When SnZrO4 in No. 65 is calculated with r²SCAN, the highest mode slope is 5.8 cm-1/GPa, the highest mode Gruneisen parameter is 1.55, the least Gruneisen parameter of modes from 50 cm-1 is -6.9 and the bulk modulus is 206 GPa.
We ran r2SCAN+rVV10 on AuCsSe in No. 63 and found that its highest mode slope is 6.1 cm-1/GPa, its highest mode Gruneisen parameter is 0.45, its least Gruneisen parameter of modes from 50 cm-1 is -0.3 and its bulk modulus is 17 GPa.
When SrAs in No. 189 is calculated with r2SCAN+rVV10, the highest mode slope is 6.2 cm-1/GPa, the highest mode Gruneisen parameter is 1.15, the least Gruneisen parameter of modes from 50 cm-1 is 0.2 and the bulk modulus is 45 GPa.
We ran r2SCAN+rVV10 on AlInAs2 in No. 160 and found that its highest mode slope is 5.8 cm-1/GPa, its highest mode Gruneisen parameter is 1.10, its least Gruneisen parameter of modes from 50 cm-1 is -1.7 and its bulk modulus is 68 GPa.
When Bi2CuZr6 in No. 189 is calculated with r²SCAN, the highest mode slope is 3.2 cm-1/GPa, the highest mode Gruneisen parameter is 1.61, the least Gruneisen parameter of modes from 50 cm-1 is 1.1 and the bulk modulus is 109 GPa.
We ran r²SCAN on ZnGeAsP in No. 24 and found that its highest mode slope is 6.3 cm-1/GPa, its highest mode Gruneisen parameter is 1.34, its least Gruneisen parameter of modes from 50 cm-1 is -0.9 and its bulk modulus is 77 GPa.
We ran r²SCAN on Al2YSi2 in No. 164 and found that its highest mode slope is 6.4 cm-1/GPa, its highest mode Gruneisen parameter is 1.41, its least Gruneisen parameter of modes from 50 cm-1 is 1.14 and its bulk modulus is 84 GPa.
When In3Sc7N2 in No. 65 is calculated with r²SCAN, the highest mode slope is 8.5 cm-1/GPa, the highest mode Gruneisen parameter is 1.69, the least Gruneisen parameter of modes from 50 cm-1 is 0.75 and the bulk modulus is 97 GPa.
When Ti6Al2C in Fm-3m is calculated with r²SCAN (remark: In frozen waves, with the same functional and other k-points, the mode nearest to the one at 98 cm⁻¹ lies at 121, so that frequency is doubtful), the highest mode slope is 4.8 cm-1/GPa, the highest mode Gruneisen parameter is 1.05, the least Gruneisen parameter of modes from 50 cm-1 is -1.1 and the bulk modulus is 133 GPa.
We ran r²SCAN on Hf6O in R-3 and found that its highest mode slope is 5.5 cm-1/GPa, its highest mode Gruneisen parameter is 1.73, its least Gruneisen parameter of modes from 50 cm-1 is 0.6 and its bulk modulus is 135 GPa.
When GaInO3 in No. 148 is calculated with r²SCAN, the highest mode slope is 5.0 cm-1/GPa, the highest mode Gruneisen parameter is 1.53, the least Gruneisen parameter of modes from 50 cm-1 is 0.67 and the bulk modulus is 200 GPa.
When perovskite-type copper(II) tantalate in No. 47 is calculated with r²SCAN, the highest mode slope is 3.9 cm-1/GPa, the highest mode Gruneisen parameter is 0.82, the least Gruneisen parameter of modes from 50 cm-1 is -0.54 and the bulk modulus is 195 GPa.
When Gd2SrO4 in No. 62 is calculated with r²SCAN, the highest mode slope is 3.8 cm-1/GPa, the highest mode Gruneisen parameter is 0.64, the least Gruneisen parameter of modes from 50 cm-1 is -0.7 and the bulk modulus is 101 GPa.
When GaFe3Ge2 in No. 191 is calculated with r²SCAN, the highest mode slope is 5.1 cm-1/GPa, the highest mode Gruneisen parameter is 2.05, the least Gruneisen parameter of modes from 50 cm-1 is 0.0 and the bulk modulus is 127 GPa.
When AgCrTiS4 in I212121 is calculated with r²SCAN, the highest mode slope is 6.7 cm-1/GPa, the highest mode Gruneisen parameter is 1.46, the least Gruneisen parameter of modes from 50 cm-1 is -4.9 and the bulk modulus is 85 GPa.
We ran r²SCAN on SrCuAs in P63/mmc and found that its highest mode slope is 6.5 cm-1/GPa, its highest mode Gruneisen parameter is 2.03, its least Gruneisen parameter of modes from 50 cm-1 is 0.1 and its bulk modulus is 62 GPa.
When AlNaSi2O6 jadeite is calculated with r²SCAN, the highest mode slope is 4.7 cm-1/GPa, the highest mode Gruneisen parameter is 0.59, the least Gruneisen parameter of modes from 50 cm-1 is 0.25 and the bulk modulus is 137 GPa. Experimentally, it has a bulk modulus of 126 GPa (jadeite, adiabatic).
When V2Nb2C3 in No. 12 is calculated with r²SCAN, the highest mode slope is 4.2 cm-1/GPa, the highest mode Gruneisen parameter is 1.40, the least Gruneisen parameter of modes from 50 cm-1 is 0.63 and the bulk modulus is 235 GPa.
We ran r²SCAN on Ru3Ta in No. 187 and found that its highest mode slope is 1.8 cm-1/GPa, its highest mode Gruneisen parameter is 2.13, its least Gruneisen parameter of modes from 50 cm-1 is 0.99 and its bulk modulus is 283 GPa.
When Ga4Sb3As in No. 121 is calculated with r2SCAN+rVV10, the highest mode slope is 6.0 cm-1/GPa, the highest mode Gruneisen parameter is 1.46, the least Gruneisen parameter of modes from 50 cm-1 is -1.6 and the bulk modulus is 60 GPa.
We ran r2SCAN+rVV10 on antifluorite Rb2O in Fm-3m and found that its highest mode slope is 14.7 cm-1/GPa, its highest mode Gruneisen parameter is 2.33, its least Gruneisen parameter of modes from 50 cm-1 is 1.7 and its bulk modulus is 30 GPa.
We ran r²SCAN on InCa6O8 in No. 225 and found that its highest mode slope is 2.5 cm-1/GPa, its highest mode Gruneisen parameter is 0.53, its least Gruneisen parameter of modes from 50 cm-1 is 0.2 and its bulk modulus is 105 GPa.
When BaAl2Sb2O7 in R32 is calculated with r²SCAN, the highest mode slope is 10.9 cm-1/GPa, the highest mode Gruneisen parameter is 0.65, the least Gruneisen parameter of modes from 50 cm-1 is -1.4 and the bulk modulus is 59 GPa.
We ran r2SCAN+rVV10 on Sr3SeS2 in No. 164 and found that its highest mode slope is 5.5 cm-1/GPa, its highest mode Gruneisen parameter is 1.08, its least Gruneisen parameter of modes from 50 cm-1 is 1.08 and its bulk modulus is 52 GPa.
When rock-salt tin arsenide in No. 225 is calculated with r²SCAN, the highest mode slope is 7.4 cm-1/GPa, the highest mode Gruneisen parameter is 6.50, the least Gruneisen parameter of modes from 50 cm-1 is 6.5 and the bulk modulus is 72 GPa.
We ran r²SCAN on Al2Ti5C3 MAX phase and found that its highest mode slope is 3.8 cm-1/GPa, its highest mode Gruneisen parameter is 0.90, its least Gruneisen parameter of modes from 50 cm-1 is 0.9 and its bulk modulus is 158 GPa.
We ran r²SCAN on WSc2O6 in No. 136 and found that its highest mode slope is 4.7 cm-1/GPa, its highest mode Gruneisen parameter is 1.09, its least Gruneisen parameter of modes from 50 cm-1 is -6.4 and its bulk modulus is 199 GPa.
We ran r²SCAN on NiAs-type chromium antimonide in No. 194 and found that its highest mode slope is 4.7 cm-1/GPa, its highest mode Gruneisen parameter is 1.46, its least Gruneisen parameter of modes from 50 cm-1 is 1.46 and its bulk modulus is 76 GPa.
We ran r²SCAN on purple plague (AuAl2) in No. 225 and found that its highest mode slope is 4.8 cm-1/GPa, its highest mode Gruneisen parameter is 2.20, its least Gruneisen parameter of modes from 50 cm-1 is 2.1 and its bulk modulus is 118 GPa.
When TaTiC2 in No. 123 is calculated with r²SCAN, the highest mode slope is 3.2 cm-1/GPa, the highest mode Gruneisen parameter is 1.56, the least Gruneisen parameter of modes from 50 cm-1 is 1.44 and the bulk modulus is 304 GPa.
We ran r²SCAN on RhNiP in No. 129 and found that its highest mode slope is 2.6 cm-1/GPa, its highest mode Gruneisen parameter is 1.28, its least Gruneisen parameter of modes from 50 cm-1 is 1.28 and its bulk modulus is 234 GPa.
We ran r2SCAN+U on iron vanadate in No. 63 and found that its highest mode slope is 1.7 cm-1/GPa, its highest mode Gruneisen parameter is 0.18, its least Gruneisen parameter of modes from 50 cm-1 is -0.09 and its bulk modulus is 95 GPa. Experimentally, FeVO4 (P2/c) has a bulk modulus of 174 GPa (high-pressure powder XRD).